DFT results

Ni5TlAs [P4/mmm] by PBEsol -> volume 12.9 Å³ per atom
Pd5Bi [Cmme], uniaxial strain ∥ [100]: +2.25% by r2SCAN -> volume 16.5 Å³ per atom
Cs4CdZnPb2 [C2/m] by PBEsol -> volume 44.4 Å³ per atom
V4MnRu [P4/mmm] by PBEsol -> volume 12.5 Å³ per atom
Ba2SnTe3 [C2/c], (001)-plane biaxial strain: +1.5% by PBEsol -> volume 39.9 Å³ per atom
ordered Hf0.5Zr0.5NiSi2 [P4mm], at a pressure of 4 GPa by MACE-MPA-0 (machine-learned potential) -> volume 14.6 Å³ per atom
Fe2Co3Pt2Ni [I-4m2] by PBEsol -> volume 11.9 Å³ per atom
L12 Pt3In [Pm-3m] by MS2 -> volume 15.8 Å³ per atom [expt.: volume 15.86 Å³/atom (diffraction)]
SrSiO3 (strontium metasilicate) [Pm-3m] by SevenNet-l3i5+D3(BJ) (machine-learned potential) -> volume 9.9 Å³ per atom [expt.: SrSiO3 (C2/c): volume 14.92 Å³/atom (293 K, diffraction)]
Ti3VC2P2 [P-3m1], uniaxial strain ∥ [0001]: +1.2% by MACE-MPA-0 (machine-learned potential) -> volume 12.1 Å³ per atom
LaAlSe2 [Cm], at 6 GPa by r2SCAN -> volume 23.1 Å³ per atom
NiCdF6 [R-3], +2% uniaxial strain along [0001] by PBEsol -> volume 12.3 Å³ per atom
FePt5 [Cmmm], no spin by PBEsol -> volume 14.2 Å³ per atom
C10H8Cl2AuI2N2 [P-1] by r2SCAN+D3(BJ)-ATM -> volume 13.9 Å³ per atom
Pd2Si [P-62m], +1% biaxial strain in the (10-10) plane by HSE06 -> volume 14.1 Å³ per atom [expt.: unstrained Pd2Si (P-62m): volume 13.94 Å³/atom (diffraction)]
Co2Pt5Pd3Si5 [R3m] by r2SCAN -> volume 15.5 Å³ per atom